CdNiSn₂U₂ in No. 187 by PET-OMat-S (machine-learned potential) (remark: without LO-TO splitting) => highest-frequency Γ mode without LO–TO splitting 164 cm^-1
CaHg₂MgS₇Zn₃ in No. 8, at 1.5 gigapascals by HSE06 => longest S bond length in the first coordination shell 2.680 angstrom, volumetric change -2.345 %
HfS₁₀VZr₃ in No. 156 by LDA => largest atomic spin magnetic moment 1.182 μ_B
omega-titanium by TPSS => volume 16.7 A^3/atom; vs experiment: Ti (P63/mmc): volume 17.64 Å³/atom (diffraction)
C₅H₃ClN₂O₂ in No. 1 by HSE06+D3(BJ) => calculated min. direct gap 3.906 eV
GeGa2S4 in C2/m by r2SCAN0 => calculated min. direct gap 2.101 eV
Ag₉Li in No. 47 by rev-vdW-DF2 => calculated band-gap energy 0.00 eV
Ru2B3 in P63/mmc, +1% biaxial strain in the (11-20) plane by PET-MAD-S 1.6 (machine-learned potential) => energy relative to the unstrained structure 3.691 meV/atom, average in-plane stress (tensile positive) 6.318 GPa
O₅RaRhSr₂ in No. 71 by r2SCAN => E_f -2.38 eV per atom
ordered GeS₀.₇₅Te₀.₂₅ in No. 38 by SCAN (remark: doubtful: it includes the strain energy of another functional's geometry) => E_f -0.13 eV per atom
CaCr₂S₄ in No. 10, 120-degree spiral spin configuration by PBEsol => mean NN distance 2.427 angstrom
Ti2ZrPd4Ge2Si2 in Immm by PBEsol => E_f -0.83 eV per atom
BPt₄U in No. 191, under biaxial strain of +1% in the (112̄0) plane by LDA => DOS within ~0.4 eV of EF 1.519 states/eV per atom, spin polarization P close to the Fermi level 75.29 %, largest atomic spin magnetic moment 1.984 μ_B, average in-plane stress (tensile positive) 4.224 GPa
Bi₂OSr₅Te in No. 123 by HSE06 => calculated min. direct gap 1.411 eV
PbSe₂Zn in No. 123 by PET-OMat-S (machine-learned potential) => volume 25.4 A^3/atom
Os₄Rh₅ in No. 139 by r2SCAN+rVV10 => DOS within ~0.2 eV of EF 0.773 states/eV per atom